Calculated properties

crystal  space group  system  theory  remark  result  lab value
HgSe  Pnma  sheet, 2 layers  rVV10  -  conduction-band effective mass 0.16 mₑ  -
FeAl6  Cmcm  -  HSEsol  -  average DOS within approximately ±0.4 eV of the Fermi level 0.245 states/eV per atom  -
Ti₂TaNbC₄  Pmmm  neutral carbon monovacancy (next to 2 Ta and 4 Ti), 32-atom host supercell  hybrid DFT (HSE06)  -  average DOS within approximately ±0.4 eV of the Fermi level 0.251 states/eV per atom  -
Pb₃Sn₂SeTe₄  Imm2  (100)-oriented surface, 8.9 Å thick  r2SCAN+rVV10  -  IP 4.52 eV  -
SrSiO3  Pna21  (010) surface, 11.3 Å film  hybrid DFT (HSE06)  -  E_surf 0.60 J/m^2  -
CdZn2S3  R3m  (11-20) surface, 3.9 Å film  r2SCAN+D4  -  E_surf 0.47 J/m^2  -
K₂P₃  Fddd  neutral potassium monovacancy (10-fold site), 40-atom host supercell  DFT (r2SCAN)  -  total spin magnetic moment of the cell 1 μB; maximum local spin moment 0.087 μB  -
stannite-type CuZn₂InS₄  -  -  DFT (PBEsol)  -  C44 43.89 GPa; Poisson's ratio νH in the Hill approximation 0.327; isotropic aggregate VP 5.111 km s⁻¹; aggregate shear-wave velocity VS 2.591 km s⁻¹; ΘD (elastic) 318.5 K  CuZn2InS4 (sphalerite, cation-disordered, F-43m): Debye temperature 296 K (ceramic, calorimetric, heat capacity)
Sn₂Ge₂Se₃Te  Pm  substitutional bismuth impurity at the tellurium site (3-fold site), 1 out of 4  DFT (r2SCAN)  doubtful: it includes the strain energy of another functional's geometry  substitution energy E_sub 1.38 eV  -
InAl₄P₂As₃  Cm  (010)-oriented surface, 4.0 Å thick  DFT (LDA)  -  calculated bandgap energy 1.99 eV  -
Hf3NbCo8  R3m  neutral Hf vacancy (next to 12 Co, 1 Hf and 3 Nb), 36-atom cell  DFT (r2SCAN)  -  average DOS within approximately ±0.4 eV of the Fermi level 0.907 states/eV per atom; near-EF spin polarization -23.32 %; total spin magnetic moment of the cell 25.55 μB; maximum local spin moment 1.514 μB  -
YPd5Ga  P4/mmm  Al substituting for Ga, 1 in 4  DFT (PBEsol)  -  average DOS within approximately ±0.4 eV of the Fermi level 0.455 states/eV per atom  -
Sr₂CaPt₄Ga₃  C222  substitutional nickel impurity at the platinum site (site 3 of 3), 1 out of 12  DFT (PBEsol)  -  substitution energy E_sub 1.58 eV  -
Cu3PS4  Pmn21  Sc substituting for Cu (site 1 of 2), 1 in 12  DFT (r2SCAN)  -  a-axis lattice constant 7.315 Å; cell parameter along the b axis 6.187 Å; unit cell dimension c 6.231 Å; average bond length at the dopant site (4 nearest neighbors) 2.489 Å; relative change in mean atomic volume 2.983 %  -
MnPdNiGa  I4̄m2  -  DFT (r2SCAN)  -  average DOS within approximately ±0.4 eV of the Fermi level 0.383 states/eV per atom; near-EF spin polarization -4.38 %; maximum local spin moment 3.934 μB  -
Lu₂Cu₂In  P4/mbm  (100)-oriented surface, 7.2 Å thick  DFT (r2SCAN)  -  calculated bandgap energy 0.00 eV  -
Sc₄Pt₂Ag  R3̄m  (101̄1)-oriented surface, 7.9 Å thick  BEEF-vdW  -  average DOS within approximately ±0.2 eV of the Fermi level 1.122 states/eV per atom  -
Y3Ir  Pnma  (010) surface, 9.2 Å film  DFT (r2SCAN)  -  E_vac − EF 2.88 eV  -
Zn2In3  P4/mbm  (100) surface, 7.2 Å film  hybrid DFT (HSE06)  doubtful: it includes the strain energy of another functional's geometry  E_surf 0.43 J/m^2  -
ZrPd₂Al₅  I4/mmm  (100)-oriented surface, 10.2 Å thick  DFT (PBEsol)  -  E_vac − EF 4.51 eV  -
Pd₆SnBi₂  Cm  substitutional gallium impurity at the tin site, 1 out of 4  DFT (r2SCAN)  -  a-axis lattice constant 5.708 Å; cell parameter along the b axis 5.708 Å; unit cell dimension c 10.96 Å; average bond length at the dopant site (12 nearest neighbors) 2.785 Å; relative change in mean atomic volume -0.824 %  -
ordered Sn₀.₅Si₂.₅N₄  F4̄3m  -  DD-RSH-CAM  -  calculated bandgap energy 5.40 eV  -
MoSi2-type Ti₂Pd  -  substitutional hafnium impurity at the titanium site, 1 out of 18  DFT (r2SCAN)  -  average DOS within approximately ±0.4 eV of the Fermi level 0.690 states/eV per atom  -
ZrMoZn₄  F4̄3m  substitutional niobium impurity at the molybdenum site, 1 out of 4  AM05  -  average DOS within approximately ±0.4 eV of the Fermi level 0.749 states/eV per atom  -